DFT results

LDA gives wurtzite BP (+0.75% isotropic strain within the (112̄0) plane) an atomic volume of 11.5 Å³/atom. Experimentally, unstrained BP (F-43m) has a volume of 11.68 Å³/atom (diffraction).
HSE06 predicts that Rh4SiP in R-3m has an elastic tensor component C33 of 300.3 GPa, an elastic tensor component C44 of 131.2 GPa, a Voigt-Reuss-Hill Poisson ratio ν_VRH of 0.367, an aggregate compressional wave velocity VP of 6.053 km s⁻¹, a polycrystalline transverse sound velocity of 2.772 km s⁻¹ and a θD^el of 386.6 K.
HSE06 gives In₄PbS₃ in No. 139 a calculated E_gap of 0.00 eV.
PBEsol gives tetragonal BaWO₄ (+1% isotropic strain within the (001) plane) a lowest optical-branch frequency at the BZ center (negative for an imaginary mode) of 61.06 cm-1, an orientationally averaged electronic relative permittivity εr,∞ of 3.530, an orientationally averaged refractive index in the long-wavelength limit of 1.879 and a ne − no of 0.002. In experiments on unstrained BaWO4 (tetragonal, I41/a), the refractive index is 1.84 (at 1064 nm).
r2SCAN predicts that L12 Pt₃Sn has an atomic volume of 16.3 Å³/atom. Measurements on it find a volume of 16.00 Å³/atom (diffraction).
MACE-MPA-0 (machine-learned potential) predicts that Ca₄Nb₂Se₉ in No. 176 has a lowest optical-branch frequency at the BZ center (negative for an imaginary mode) of -108.5 cm-1.
r2SCAN gives Ni2Al in I4/mmm a lowest optical-branch frequency at the BZ center (negative for an imaginary mode) of 204.3 cm-1.
rVV10 gives Ar in No. 223 (pressure: 1.5 GPa) a calculated E_gap of 8.16 eV. When Ar (solid) at ambient pressure is measured, the band gap is 14.2 eV (direct).
PBEsol gives CsPbBr3 in R-3c (+3% biaxial strain in the (0001) plane) (remark: without LO-TO splitting) an ω_max(Γ) of 150 cm-1.
TASK gives HfSn₄S₃Se₇ in No. 156 a directional harmonic mean hole mass ⟨1/mh*⟩⁻¹ of 0.344 m_e.
LDA gives Pb₄GeSe₂Te₃ in No. 160 (constrained to the Pb₄SnSe₂Te₃ lattice) a calculated minimum direct band gap of 0.480 eV.
r2SCAN gives GaAlSb₂ in No. 25 a directional harmonic mean hole mass ⟨1/mh*⟩⁻¹ of 0.133 m_e.
r2SCAN gives MgHfCu4Zn2 in P4/mmm an E_f of -0.12 eV atom⁻¹.
r2SCAN gives Zr₂AlN in No. 166 a lattice constant a of 3.234 Å, a lattice constant c of 21.74 Å, a mass per unit volume of 5.652 g cm⁻³ and an average distance from each atom to its closest neighbor of 2.449 Å.
r2SCAN predicts that RbF₂ in No. 139 (remark: without LO-TO splitting) has an ω_max(Γ) of 418 cm-1.
r2SCAN predicts that LaScPt₂Ga₂ in No. 164 has a D(E) averaged from about 0.2 eV below to about 0.2 eV above EF of 0.586 states/eV per atom, a Drude plasma energy ħω_p averaged over directions of 4.176 eV, a basal-plane Drude plasma energy ħω_p of 4.285 eV, an ωp ∥ c of 3.949 eV, a directionally averaged resistivity–mean free path product of 15.14 10⁻¹⁶ Ω m² and a (ρλ)_ab of 15.98 10⁻¹⁶ Ω m².
PBEsol gives Mg₄Pd₃AuAl₂ in No. 5 an atomic volume of 17.5 Å³/atom.
TASK predicts that ZnGa2SnN4 in I-42m has a conduction-band effective mass of 0.15 m_e.
HSE06 predicts that KNa2SbO4 in I-42m has a calculated E_gap of 4.49 eV.
PBEsol gives InSnI3 in C2/m a θD^el of 112.3 K.
PBEsol gives AuSn in I4/mmm an atomic volume of 22.5 Å³/atom. Experiment gives AuSn (P63/mmc) a volume of 22.35 Å³/atom (diffraction).
r2SCAN predicts that Ag₂GaAlS₄ in No. 82 has an elastic tensor component C13 of 61.05 GPa, an elastic tensor component C33 of 81.59 GPa, an elastic tensor component C44 of 24.49 GPa, a Voigt-Reuss-Hill Poisson ratio ν_VRH of 0.366, an aggregate compressional wave velocity VP of 4.768 km s⁻¹ and a polycrystalline transverse sound velocity of 2.192 km s⁻¹.
PET-OMat-S (machine-learned potential) gives Ga₂SbSe in No. 166 an E_f of -0.12 eV atom⁻¹.
PET-MAD-S 1.6+D3(BJ) (machine-learned potential) predicts that Ga₉NAs₈ in No. 157 (+1.6% isotropic strain within the (101̄0) plane) has a strain energy of 5.097 meV per atom and an average of the two in-plane principal stresses (tension taken as positive) of 2.411 GPa.